Simulation summary

33R-SiC (R3m, No. 160); PET-MAD-S 1.6 (machine-learned potential); cell volume per atom 10.4 A^3/atom; vs experiment: SiC (P3m1): volume 10.33 Å³/atom (diffraction)
Hf2Au (I4/mmm, No. 139), (001) in-plane biaxial strain of +1.5%; PET-MAD-S 1.6 (machine-learned potential); cell volume per atom 20.4 A^3/atom; vs experiment: unstrained Hf2Au (I4/mmm): volume 20.19 Å³/atom (diffraction)
Ca4Bi2O (I4/mmm); r2SCAN; cell volume per atom 26.6 A^3/atom
Ta3As5 (Pmmm, No. 47); PET-OMat-S (machine-learned potential); cell volume per atom 17.2 A^3/atom
chalcopyrite ZnGeP2, under uniaxial strain of +1.5% in the [001] direction; PET-OMat-S (machine-learned potential); cell volume per atom 20.6 A^3/atom; vs experiment: unstrained ZnGeP2 (I-42d): volume 20.05 Å³/atom (diffraction)
K2TeOF4 (Cmcm, No. 63); PBEsol; cell volume per atom 17.1 A^3/atom; vs experiment: volume 17.95 Å³/atom (diffraction)
GaBS2 (P-6m2); LDA; cell volume per atom 16.5 A^3/atom
Co2PtNiGe8 (C2/m); PBEsol; cell volume per atom 15.5 A^3/atom
ThTiB4 (Cmmm, No. 65); PBEsol; cell volume per atom 11.2 A^3/atom
TaWMo2 (P2/m, No. 10); PET-MAD-S 1.6 (machine-learned potential); cell volume per atom 16.3 A^3/atom
HfCoIrSi2 (Cmme, No. 67); PET-OMat-S (machine-learned potential); cell volume per atom 14.5 A^3/atom
CdGeP2 chalcopyrite, under uniaxial strain of -0.75% in the [100] direction; PET-MAD-S 1.6+D3(BJ) (machine-learned potential); cell volume per atom 22.1 A^3/atom; vs experiment: unstrained CdGeP2 (I-42d): volume 22.15 Å³/atom (diffraction)